{"formula": "Ba2ZnP2", "sg": "Ibam", "case": "carriers: both", "xc": "HSE06 with spin-orbit coupling where it matters, averaged at 300 K", "mean hole mass in HSE06 [mₑ]": 0.55}
{"formula": "trigonal Cd2 Cs1 Mg1 Pr1 S5", "sg": "P3m1, trigonal", "xc": "HSE06 hybrid DFT", "remark": "4f levels left out", "theoretical band gap [eV]": 3.01}
{"formula": "tetragonal RuO2 (ruthenium oxide)", "sg": "I4/m, tetragonal", "xc": "r²SCAN+rVV10", "spin polarisation of the current, negative for the minority spin [%]": 0.00, "root-mean-square Fermi velocity [10⁵ m/s]": 1.19, "lowest plasma frequency of any direction [eV]": 0.76, "resistivity times mean free path [10⁻¹⁶ Ω m²]": 53.6, "resistivity times mean free path, along the best axis [10⁻¹⁶ Ω m²]": 30.7, "resistivity times mean free path, along the worst axis [10⁻¹⁶ Ω m²]": 85.3}
{"formula": "Ga4As3P", "sg": "P-43m", "xc": "HSE06 hybrid DFT", "theoretical band gap [eV]": 1.67, "measured": "Ga4As3P (alloy, F-43m): band gap = 1.72 eV (film, photoluminescence)"}